antifluorite dimagnesium silicide; vdW-DF3-opt2; elastic constant C33 117 GPa; elastic constant C44 45.7 GPa; elastic constant C66 45.7 GPa; vs measured: C44 46.4 GPa (300 K)
Pb3Bi(PO4)3 (Cc), on the r2SCAN structure; B3LYP; calculated band gap 5.48 eV
Ba₆SbB₃S₁₂ (P2₁/c); rVV10; volume 25.9 Å³ per atom; vs measured: volume 25.59 Å³/atom (293 K, diffraction)
YNiC2 (Amm2); PBE0; formation energy -0.39 eV per atom
layered LiCoO2 (R-3m); r2SCAN; elastic constant C33 242 GPa; elastic constant C44 67.2 GPa; elastic constant C66 146 GPa
cubic Hf3N4 (I-43d); r2SCAN; formation energy -1.82 eV per atom
hexagonal InGaO₃, at the r²SCAN equilibrium geometry; HSE06; calculated band gap 3.28 eV; vs measured: InGaO3 (β-Ga2O3 type, C2/m): band gap 3.3 eV (approximate)
spinel cadmium thiochromite; revPBE+D3 (remark: D3 may have made this false); volume 18.6 Å³ per atom; vs measured: volume 19.05 Å³/atom (diffraction)
red bronze KMo3O9 (C2/m), on the r2SCAN structure; G0W0 from PBE; calculated least direct gap 1.38 eV
rhombohedral antimony tritelluride; HSEsol (remark: the highest of several in any direction); LO phonon at Γ 172 cm⁻¹
L12 ZrRh₃; LDA; bulk modulus 256 GPa
inverse spinel diiron nickel tetraoxide (Imma); r2SCAN+U; isotropic shear modulus 75.7 GPa; isotropic Young's modulus 201 GPa; isotropic Poisson's ratio 0.330; vs measured: NiFe2O4 (Fd-3m): Young's modulus 180 GPa, Poisson's ratio 0.327 (polycrystal, 298 K); NiFe2O4 (trevorite, Fd-3m): shear modulus 71.3 GPa (ultrasonic)